| Formula | Space group | System | Functional | Remark | Result | lab value |
|---|---|---|---|---|---|---|
| aluminium monoxycarbide | P6̄m2, No. 187 | - | LDA | - | cell volume per atom 10.3 Å³ per atom | - |
| CuAlSSe | R3m, No. 160 | - | PBE | - | C44 15.00 GPa | - |
| TiTaC₂ | P4/mmm, No. 123 | - | PBEsol | - | lowest zone-centre optic mode frequency (negative when imaginary) 241.4 cm⁻¹ | - |
| Ba₂MnMoO₆ | Fm3̄m, No. 225 | external pressure of 4 GPa | PBE | - | total magnetic moment per atom 0.40 μB/atom | - |
| TiWCN | R3m, No. 160 | keeping the TiNbCN lattice | PW91 | - | electronic density of states near the Fermi level (within about 0.2 eV) 0.356 states/eV per atom; average electron speed at the Fermi level 5.780 10⁵ m/s | - |
| SnGe₂ | P6/mmm, No. 191 | - | PBEsol | - | electronic density of states near the Fermi level (within about 0.2 eV) 0.449 states/eV per atom; structural energy difference relative to the P3m1 form 143.2 meV atom⁻¹ | - |
| Bi₂RuFeO₆ | R3, No. 146 | - | r²SCAN+rVV10 | - | total magnetic moment per atom 0.49 μB/atom | - |
| RbTl₂Bi | Fm3̄m, No. 225 | keeping the KTl₂Bi lattice | PBE | without LO-TO splitting | highest phonon wavenumber at q = 0 (without LO–TO splitting) 95 cm⁻¹ | - |
| α-germanium | - | - | HSE06 | - | calculated lowest direct bandgap 0.300 eV | - |
| CdSn₅O₆ | - | atomically thin sheet | HSE06@PBE | - | calculated E_gap 2.38 eV | - |
| A15 Nb₃Pt | Pm3̄n, No. 223 | -1.5% (111) biaxial strain | PBE | - | electronic density of states near the Fermi level (within about 0.2 eV) 1.210 states/eV per atom | - |
| Nb5CN4 | P-6m2 | at 12 GPa | PBEsol | - | electronic density of states near the Fermi level (within about 0.2 eV) 0.282 states/eV per atom | - |
| Ba2ZrTiO6 | Fm-3m | at 10 GPa | LDA | - | hole effective mass m_h* harmonically averaged over directions 1.135 mₑ | - |
| tetragonal strontium titanium oxide | - | - | CHGNet 0.3.0 (machine-learned potential) | - | cell volume per atom 12.3 Å³ per atom | volume 11.84 Å³/atom (diffraction) |
| SnSc₂Te₄ | R3̄m, No. 166 | keeping the GeSc₂Te₄ lattice | rVV10 | doubtful: the gap is so narrow that the bands may be inverted | effective mass of electrons 1.02 mₑ | - |
| HfZrGe₄Si₂O₁₆ | C2/m, No. 12 | - | PBEsol | - | shortest Ge nearest-neighbour distance 1.889 Å; longest center-to-vertex distance in the Ge coordination polyhedron 1.924 Å | - |
| Cu₃Ni | I4/mmm, No. 139 | +1% [100] uniaxial strain | WC | doubtful: the average over energy may be far from the value at the Fermi level itself, and can even change the other way | electronic density of states near the Fermi level (within about 0.2 eV) 0.464 states/eV per atom | - |
| SiGe | P63/mmc | - | RPBE | - | electronic density of states near the Fermi level (within about 0.2 eV) 0.351 states/eV per atom; average electron speed at the Fermi level 11.88 10⁵ m/s | - |
| GeBiSbTe₄ | P2/m, No. 10 | +3% (100) biaxial strain | PBE | - | cell length a 7.291 Å; cell length b 4.477 Å; c 14.07 Å; ρ_calc 6.764 g/cm³; average nearest-neighbour interatomic distance 2.978 Å; shortest Te nearest-neighbour distance 2.919 Å | - |
| MgZn₂Te₃ | P3m1, No. 156 | - | PBEsol | - | cell volume per atom 29.7 Å³ per atom | - |
| In₂Ga₂AsBi₃ | R3m, No. 160 | - | MACE-MPA-0+D3(BJ) (machine-learned potential) | - | E_f 0.03 eV per atom | - |
| TiTaGeSi₃ | C2, No. 5 | external pressure of 1.5 GPa | PBE | - | electronic density of states near the Fermi level (within about 0.2 eV) 0.270 states/eV per atom | - |
| Ta₅TiC₆ | C2/m, No. 12 | -2.4% (001) biaxial strain | PBE | - | electronic density of states near the Fermi level (within about 0.4 eV) 0.298 states/eV per atom | - |
| ScGaN₂ | P4/mmm, No. 123 | keeping the ScInN₂ lattice | PBE | doubtful | electronic density of states near the Fermi level (within about 0.2 eV) 0.062 states/eV per atom | - |